Q: What does r²SCAN+rVV10 give for monoclinic Pb3Sb2Te6 [No. 10]?
A: The atomic volume is 35.5 Å³/atom.

As measured, KBH4 (P42/nmc) has a volume of 12.01 Å³/atom (diffraction).
Task: estimate the r2SCAN meta-GGA result for tetragonal potassium borohydride (KBH4) [No. 115].
Answer: atomic volume 11.9 Å³/atom

Task: estimate the r2SCAN meta-GGA result for monoclinic SnPbK2O3 [No. 4].
Answer: atomic volume 22.0 Å³/atom

Task: estimate the r²SCAN+rVV10 result for Ga2Sb2Te5 [R3m].
Answer: atomic volume 32.0 Å³/atom

Q: What does HSE06 hybrid DFT give for rhombohedral CdAgBr3 [No. 148]?
A: The atomic volume is 31.1 Å³/atom.

Q: What does r²SCAN+rVV10 give for tetragonal PbMgLa [No. 139]?
A: The atomic volume is 29.4 Å³/atom.

In the lab, W2Ba3O9 (R-3c) shows a volume of 14.80 Å³/atom (diffraction).
Q: What does r2SCAN meta-GGA give for monoclinic W2Ba3O9 [No. 8]?
A: The atomic volume is 14.3 Å³/atom.

Q: What does GGA-PBE give for tetragonal ZnNbTi2C [No. 123]?
A: The atomic volume is 14.8 Å³/atom.

Task: estimate the r2SCAN meta-GGA result for trigonal In3CuLi5 [No. 156].
Answer: atomic volume 17.4 Å³/atom

Q: What does r2SCAN meta-GGA give for CoAlV2O8 [Cm]?
A: The atomic volume is 10.6 Å³/atom.

Task: estimate the r2SCAN meta-GGA result for monoclinic Rb3Lu2As3O12 [No. 15].
Answer: atomic volume 15.4 Å³/atom

Q: What does r2SCAN meta-GGA give for rhombohedral AlOsLaCa [No. 160]?
A: The atomic volume is 29.9 Å³/atom.

Q: What does r2SCAN meta-GGA give for tetragonal CoLuC [No. 131]?
A: The atomic volume is 14.3 Å³/atom.

Q: What does r²SCAN+rVV10 give for Li3CuBr3Cl [P3m1]?
A: The atomic volume is 22.7 Å³/atom.

Q: What does r2SCAN meta-GGA give for Gd(CN2)F [Cmcm]?
A: The atomic volume is 12.1 Å³/atom.

Q: What does r²SCAN+rVV10 give for tetragonal sodium tetrabromoaluminate (NaAlBr4) [No. 121]?
A: The atomic volume is 32.0 Å³/atom.

Task: estimate the r2SCAN meta-GGA result for orthorhombic Al7LiSi2N10 [No. 29].
Answer: atomic volume 10.2 Å³/atom

Task: estimate the r2SCAN meta-GGA result for orthorhombic Zn3Li [No. 44].
Answer: atomic volume 14.0 Å³/atom

Task: estimate the r²SCAN+rVV10 result for orthorhombic dicalcium silicide [No. 62].
Answer: atomic volume 27.2 Å³/atom

Task: estimate the HSE06 hybrid DFT result for orthorhombic Ga2ZnAs2PH3S [No. 36].
Answer: atomic volume 18.5 Å³/atom

When B2O3 (P3121) is measured, the volume is 9.05 Å³/atom (diffraction).
Task: estimate the r²SCAN+rVV10 result for α-boron oxide [No. 152].
Answer: atomic volume 8.9 Å³/atom

Q: What does r2SCAN meta-GGA give for orthorhombic SnNb3H [No. 40]?
A: The atomic volume is 15.4 Å³/atom.

Measurements on CaTe (Fm-3m) find a volume of 31.93 Å³/atom (diffraction).
Task: estimate the r2SCAN meta-GGA result for rock-salt CaTe [Fm-3m].
Answer: atomic volume 32.5 Å³/atom

Q: What does r2SCAN meta-GGA give for monoclinic Fe2Ca2N3 [No. 12]?
A: The atomic volume is 13.2 Å³/atom.